{"compound": "RbY2InS4", "space_group": "P-6m2", "method": "BEEF-vdW", "B0 [GPa]": 42}
{"compound": "Ag2 Se2 Sr1", "space_group": "#164", "system": "using the SrAg₂S₂ cell parameters", "method": "SevenNet-0 (machine-learned potential)", "softest optical mode frequency at q = 0 (negative if unstable) [cm^-1]": 63.37}
{"compound": "Br1 Cl2 La1", "space_group": "#166", "method": "PET-MAD-S 1.6+D3(BJ) (machine-learned potential)", "E_f [eV atom⁻¹]": -2.58}
{"compound": "Ga3 W1", "space_group": "#25", "method": "MACE-MPA-0 (machine-learned potential)", "softest optical mode frequency at q = 0 (negative if unstable) [cm^-1]": 70.44}
{"compound": "Lu1 O8 Sc1 V2", "space_group": "#119", "method": "DFT (PBEsol)", "one-third of the trace of the high-frequency dielectric tensor": 4.800, "n∞ (orientational average)": 2.191, "birefringence Δn (ne − no)": 0.210}
{"compound": "ScPtP", "space_group": "F-43m", "method": "r2SCAN meta-GGA", "average volume per atom [A^3/atom]": 18.1}
{"compound": "lead telluride", "space_group": "#194", "system": "-2.4% equibiaxial strain in (112̄0)", "method": "r2SCAN meta-GGA", "lattice strain perpendicular to the (112̄0) planes [%]": 2.733}
{"compound": "ScTiAg", "space_group": "P4/nmm", "method": "r²SCAN+SOC", "mean density of states in a window of roughly ±0.2 eV centred on EF [states/eV per atom]": 0.988}
{"compound": "Al3 Cu2 Pd1 Sc1 Zr2", "space_group": "#38", "method": "PET-OMAD-S (machine-learned potential)", "remark": "without LO-TO splitting", "highest phonon wavenumber at q = 0 (without LO–TO splitting) [cm^-1]": 333}
{"compound": "C4 Mo1 Si2 Ti1", "space_group": "#156", "system": "P = 16 GPa", "method": "r2SCAN meta-GGA", "calculated band gap [eV]": 0.00}
{"compound": "Cd2SnSiP4", "space_group": "I-4", "system": "+2.4% biaxial strain in the (110) plane, other dimensions held", "method": "DFT (PBEsol)", "remark": "without LO-TO splitting", "highest phonon wavenumber at q = 0 (without LO–TO splitting) [cm^-1]": 427}
{"compound": "As2 Li2 Mg1 Zn1", "space_group": "#115", "method": "DFT (PBEsol)", "softest optical mode frequency at q = 0 (negative if unstable) [cm^-1]": 98.04}
{"compound": "C4 Mo3 Ti4 W1", "space_group": "#160", "method": "BEEF-vdW", "mean density of states in a window of roughly ±0.4 eV centred on EF [states/eV per atom]": 0.752}
{"compound": "SrTiO3", "space_group": "P21/m", "system": "-1.5% uniaxial strain along [001]", "method": "r2SCAN meta-GGA", "maximum distance from Ti to its first-shell neighbors [Å]": 2.015}
{"compound": "Ba1 F10 La2 Sr1", "space_group": "#5", "method": "r²SCAN+SOC", "remark": "doubtful: the cell and its end members may not have kept one structure", "alloy formation enthalpy from the C2/c parent compounds BaLaF₅ and SrLaF₅ [meV/atom]": 2.594}
{"compound": "lanthanum fluorosulfide", "space_group": "#62", "method": "r²SCAN+D3(BJ)+SOC", "average volume per atom [A^3/atom]": 22.4, "observed": "LaSF (P4/nmm): volume = 18.96 Å³/atom (diffraction)"}